{"compound": "SrCuW2O8", "space_group": "P-1", "system": "La substituting for Sr, 1 in 4", "method": "GGA-PBEsol", "largest local magnetic moment (spin contribution) [μB]": 0.515}
{"compound": "BaSr2Zn", "space_group": "No. 123", "system": "(110) surface, thickness t = 5.6 Å", "method": "optB88-vdW", "remark": "doubtful", "E_vac − EF [eV]": 1.07}
{"compound": "Ca2Ir2GaSi", "space_group": "No. 99", "system": "Mg_Ca defect (8-fold site), sublattice concentration 1/8", "method": "r²SCAN", "density of states within about 0.4 eV of the Fermi energy [states/eV per atom]": 0.339}
{"compound": "Al2Si2O7", "space_group": "No. 12", "method": "HSE", "mean atomic volume [A^3/atom]": 9.7}
{"compound": "TaPt2Se6", "space_group": "No. 164", "method": "vdW-DF3-opt1", "density of states within about 0.4 eV of the Fermi energy [states/eV per atom]": 0.285}
{"compound": "CdZn3Sn2O8", "space_group": "R-3m", "method": "HSEsol", "calculated maximum gap around the Fermi energy [eV]": 1.900, "calculated energy gap between occupied and unoccupied states [eV]": 1.900}
{"compound": "matlockite-type DyOCl", "method": "HSE", "largest local magnetic moment (spin contribution) [μB]": 4.926, "measured": "ordered moment 10.1 μB (tetragonal PbFCl-type, for Dy, 3.5 K, powder neutron diffraction)"}
{"compound": "hexagonal K3Bi", "space_group": "No. 194", "system": "(0001) surface, thickness t = 16.3 Å", "method": "DFT-LDA", "remark": "doubtful: it includes the strain energy of another functional's geometry", "surface energy σ [J/m^2]": 0.31}
{"compound": "Ti10PdPt", "space_group": "C2/m", "method": "HSE", "bulk elastic modulus [GPa]": 143}
{"compound": "MgZnO2", "space_group": "I-42d", "system": "Mn substituting for Zn, under +0.75% of biaxial strain in the (001) plane, 1 in 8", "method": "HSE", "remark": "doubtful", "calculated maximum gap around the Fermi energy [eV]": 2.429, "measured": "MgZnO2 (alloy, P63mc): band gap 4.5 eV (film)"}
{"compound": "Bi2Sb2S3Se3", "space_group": "Pmc21", "system": "sheet, 2 layers", "method": "GGA-PBEsol", "remark": "doubtful", "EA [eV]": 4.41}
{"compound": "VAu3", "space_group": "No. 194", "system": "(0001) surface, thickness t = 4.6 Å", "method": "r²SCAN", "remark": "not the ground state", "magnetic moment per atom [μ_B/atom]": 0.81}